Compound; Space group; Case; Theory; Remark; Result; lab value
K₃AlO₃; #12; neutral Al vacancy (V(Al)), 28-atom cell; r2SCAN+rVV10; -; "computed largest energy gap near the Fermi level 2.377 eV; computed HOMO-LUMO energy gap ΔEHL 0.540 eV"; -
hafnium germanate; #88; Ru incorporated on the Hf sublattice (Ru(Hf)), 1 in 4; HSE06 hybrid DFT; doubtful; computed largest energy gap near the Fermi level 2.223 eV; -
Cs₆Li₉S₂Br₁₃; #8; close pair; DFT-LDA; -; "computed largest energy gap near the Fermi level 2.485 eV; computed HOMO-LUMO energy gap ΔEHL 2.485 eV"; -
CaLa₂RuO₆; #14; Ag incorporated on the Ca sublattice (Ag(Ca)), 1 in 4; r2SCANh; doubtful: the run may have ended in a false, metastable or unconverged electronic or spin state; "computed largest energy gap near the Fermi level 0.523 eV; computed HOMO-LUMO energy gap ΔEHL 0.000 eV"; -
Ga₂BN₃; #44; neutral Ga on the B site (Ga(B)), 30-atom cell; r2SCAN meta-GGA; -; "computed largest energy gap near the Fermi level 3.112 eV; computed HOMO-LUMO energy gap ΔEHL 3.112 eV"; -
MgTa2O6; P42/mnm; Ru substituting for Ta, 1 in 8; HSE06 hybrid DFT; -; "computed largest energy gap near the Fermi level 2.514 eV; computed HOMO-LUMO energy gap ΔEHL 2.514 eV; total spin magnetic moment of the cell 3 Bohr magnetons; maximum site-projected spin moment 1.861 Bohr magnetons"; undoped MgTa2O6 (P42/mnm): band gap 4.28 eV (absorption edge in optical transmission)
Cu₂CdGeS₃Te; #8; Mn incorporated on the Cu sublattice (Mn(Cu)), 1 in 8; DD-RSH-CAM; doubtful: the moment doesn't fit the electron count, so bands are partly filled on this k-mesh; "computed largest energy gap near the Fermi level 1.047 eV; computed HOMO-LUMO energy gap ΔEHL 0.000 eV; total spin magnetic moment of the cell 4.75 Bohr magnetons; maximum site-projected spin moment 4.519 Bohr magnetons"; -
LaCoN₃; #2; neutral N vacancy (V(N)) (4-fold site), 30-atom cell; LDA+U; -; "computed largest energy gap near the Fermi level 0.321 eV; computed HOMO-LUMO energy gap ΔEHL 0.321 eV"; -
YScN₂; #25; neutral Sc vacancy (V(Sc)) (site 2 of 4), 32-atom cell; N12-SX; doubtful: the moment doesn't fit the electron count, so bands are partly filled on this k-mesh; "computed largest energy gap near the Fermi level 0.510 eV; computed HOMO-LUMO energy gap ΔEHL 0.000 eV; total spin magnetic moment of the cell 1.75 Bohr magnetons; maximum site-projected spin moment 0.418 Bohr magnetons"; -
magnesium niobate; #14; -; HSE06 hybrid DFT; -; "computed largest energy gap near the Fermi level 4.487 eV; computed HOMO-LUMO energy gap ΔEHL 4.487 eV"; MgNb2O6 (Pbcn): optical gap 4.2 eV (single crystal, 15 K, optical absorption edge)
Cs₂Ba₃Cu₂Sb₂S₁₀; #2; Te incorporated on the S sublattice (Te(S)) (site 1 of 5), 1 in 20; HSE06 hybrid DFT; -; "computed largest energy gap near the Fermi level 2.321 eV; computed HOMO-LUMO energy gap ΔEHL 2.321 eV"; -
Na3LuCl6; R3; neutral Na vacancy (site 3 of 3), 30-atom cell; r2SCAN meta-GGA; -; "computed largest energy gap near the Fermi level 6.128 eV; computed HOMO-LUMO energy gap ΔEHL 0.000 eV"; -
Cs₂SnSb₂; #15; -; r2SCAN+rVV10; -; "computed largest energy gap near the Fermi level 0.882 eV; computed HOMO-LUMO energy gap ΔEHL 0.882 eV"; -
Mg₅NiO₆; #12; neutral O vacancy (V(O)) (site 1 of 2), 36-atom cell; DD-r2SCANH; doubtful; computed largest energy gap near the Fermi level 3.588 eV; -
BaLaAuTe3; P21/m; -; r2SCANh; -; "computed largest energy gap near the Fermi level 1.188 eV; computed HOMO-LUMO energy gap ΔEHL 1.188 eV"; -
Ti5Pt5Ge3Si2; R3m; -; r2SCANh+SOC; doubtful: the step to a band edge, which was taken from another method's bands, may not hold here; "computed largest energy gap near the Fermi level 1.476 eV; computed HOMO-LUMO energy gap ΔEHL 1.476 eV"; -